DFT results

Task: estimate the rev-vdW-DF2 result for spinel Cr2FeS4 [Fd-3m].
Answer: site-resolved spin magnetic moment of Fe 2.84 μB and site-resolved spin magnetic moment of Cr 2.51 μB
As measured, it has an ordered moment of 3.69 μB (for Fe, at 4 K, by neutron diffraction, on a powder) and an ordered moment of 2.9 μB (for Cr, 4.2 K, neutron powder diffraction).

Q: What does PBE give for orthorhombic perovskite FeSmO3 (remark: 4f moments left out)?
A: The site-resolved spin magnetic moment of Fe is 3.55 μB.
When FeSmO3 (Pnma) is measured, the ordered moment is 3.692 μB (single crystal, for Fe, single-crystal neutron diffraction at 300 K).

Task: estimate the HSEsol result for theta-Fe4Al13 [C2/m].
Answer: site-resolved spin magnetic moment of Fe 2.02 μB

Q: What does LAK give for rock-salt FeO?
A: The site-resolved spin magnetic moment of Fe is 3.55 μB.
In the lab, it shows an ordered moment of 4.03 μB (for Fe, for the composition Fe₀.₉₉O, at 8 K, by neutron diffraction, on a powder).

Task: estimate the BLYP result for FeCuSe2 [P-42m].
Answer: site-resolved spin magnetic moment of Fe 2.90 μB

Task: estimate the r2SCAN+D3 result for FeBr2 [P-3m1] (remark: D3 may have made this false).
Answer: site-resolved spin magnetic moment of Fe 3.54 μB
As measured, it has an ordered moment of 3.9 μB (for Fe).

Q: What does PBE+D3 give for FeKO2 [Pbca]?
A: The site-resolved spin magnetic moment of Fe is 3.18 μB.
In experiments on it, the ordered moment is 3.91 μB (for Fe).

Task: estimate the r2SCAN+U result for FeSO4 [Pnma].
Answer: site-resolved spin magnetic moment of Fe 3.44 μB
Experiment gives FeSO4 (CrVO4 type, Cmcm) an ordered moment of 4.1 μB (for Fe).

Q: What does rVV10 give for inverse spinel Fe2MgO4 [Imma]?
A: The site-resolved spin magnetic moment of Fe is 3.35 μB.
Experimentally, Fe2MgO4 (spinel, Fd-3m) has an ordered moment of 3.89 μB (for Fe, Fe3+ on tetrahedral A site, 14 mol% Mg on A sites, neutron diffraction).

Task: estimate the HSE06 result for FeCuS2 [I-42d].
Answer: site-resolved spin magnetic moment of Fe 3.70 μB
In the lab, it shows an ordered moment of 3.85 μB (for Fe).

Q: What does HSE06 give for spinel Fe2CdO4?
A: The site-resolved spin magnetic moment of Fe is 4.06 μB.

Task: estimate the r2SCANh result for FeLuO3 orthoferrite.
Answer: site-resolved spin magnetic moment of Fe 3.93 μB
In experiments on FeLuO3 (P63cm), the ordered moment is 2.84 μB (for Fe, 6 K, neutron diffraction).

Q: What does revPBE give for Fe2LuO4 [R-3m]?
A: The site-resolved spin magnetic moment of Fe is 3.40 μB.

Task: estimate the HSE06 result for FeGeO6H6 [P1].
Answer: site-resolved spin magnetic moment of Fe 3.53 μB

Task: estimate the optB86b-vdW result for Fe2BP3O12 [P63/m].
Answer: site-resolved spin magnetic moment of Fe 3.75 μB

Q: What does PBE0 give for siderite (FeCO3) [R-3c]?
A: The site-resolved spin magnetic moment of Fe is 3.50 μB.
When it is measured, the ordered moment is 5 μB (calcite type, for Fe, neutron diffraction).

Task: estimate the rVV10 result for α-Fe2O3 [R-3c].
Answer: site-resolved spin magnetic moment of Fe 3.25 μB
Measurements on it find an ordered moment of 4.9 μB (α, for Fe, 4.2 K).

Q: What does LDA give for B27 FeB?
A: The site-resolved spin magnetic moment of Fe is 1.05 μB.
Measurements on it find an ordered moment of 1.1 μB (for Fe, 4 K, magnetisation).

Q: What does PBEsol give for Fe2SrAs2 [I4/mmm]?
A: The site-resolved spin magnetic moment of Fe is 0.00 μB.
When Fe2SrAs2 (I4/mmm) is measured, the ordered moment is 0.94 μB (for Fe).

Q: What does vdW-DF2 give for delafossite FeCuO2 [R-3m]?
A: The site-resolved spin magnetic moment of Fe is 3.56 μB.
As measured, it has an ordered moment of 4.4 μB (delafosite, for Fe).

Task: estimate the HSE06 result for Fe2P [P-62m].
Answer: site-resolved spin magnetic moment of Fe 3.07 μB
Measurements on it find an ordered moment of 1.7 μB (single crystal, for Fe, 77 K, polarized neutron diffraction at liquid-nitrogen temperature).

Task: estimate the r2SCAN+U result for RbFeMo2O8 [P-3m1].
Answer: site-resolved spin magnetic moment of Fe 4.05 μB
In the lab, RbFeMo2O8 (P-3) shows an ordered moment of 3.9 μB (for Fe, 2 K, neutron diffraction).

Task: estimate the AM05 result for tetragonal Fe2B [I4/mcm].
Answer: site-resolved spin magnetic moment of Fe 1.60 μB
When Fe2B (I4/mcm) is measured, the ordered moment is 1.9 μB (tetragonal CuAl2-type, for Fe).

Q: What does LDA give for Bi2Fe4O9 [Pbam]?
A: The site-resolved spin magnetic moment of Fe is 2.91 μB and the site-resolved spin magnetic moment of O is 0.11 μB.
When it is measured, the ordered moment is 3.73 μB (single crystal, for Fe, 15 K, single-crystal neutron diffraction).

Task: estimate the r2SCAN+D4 result for GaMnFe2 [Fm-3m].
Answer: site-resolved spin magnetic moment of Fe 2.59 μB and site-resolved spin magnetic moment of Mn 3.46 μB

Q: What does HSE06 give for FeErO3 [Pnma] (remark: 4f moments left out)?
A: The site-resolved spin magnetic moment of Fe is 3.98 μB.
Experimentally, it has an ordered moment of 4.62 μB (orthorhombic perovskite, powder, for Fe, neutron diffraction).

Q: What does HSEsol give for FePS3 [C2/m]?
A: The site-resolved spin magnetic moment of Fe is 3.52 μB.
In experiments on it, the ordered moment is 4.52 μB (monoclinic layered, single crystal, for Fe, 2 K, single-crystal neutron diffraction).

Task: estimate the PBE result for hercynite (Al2FeO4).
Answer: site-resolved spin magnetic moment of Fe 3.16 μB

Task: estimate the rVV10 result for coulsonite (V2FeO4).
Answer: site-resolved spin magnetic moment of Fe 3.08 μB and site-resolved spin magnetic moment of V 1.47 μB
As measured, it has an ordered moment of 0.85 μB (spinel, for V).

Task: estimate the LAK result for SrFe12O19 [P63/mmc].
Answer: site-resolved spin magnetic moment of Fe 3.92 μB and site-resolved spin magnetic moment of O 0.44 μB

Task: estimate the r2SCAN+D4 result for L12 PtFe3.
Answer: site-resolved spin magnetic moment of Fe 3.10 μB and site-resolved spin magnetic moment of Pt 0.38 μB
In the lab, it shows an ordered moment of 2.7 μB (ordered fcc, for Fe) and an ordered moment of 0.5 μB (Cu3Au type, for Pt, 4.2 K, atomically ordered).

Task: estimate the r2SCAN+D3 result for γ′-Fe4N [Pm-3m].
Answer: site-resolved spin magnetic moment of Fe 3.11 μB
Measurements on it find an ordered moment of 3 μB (for Fe, corner site).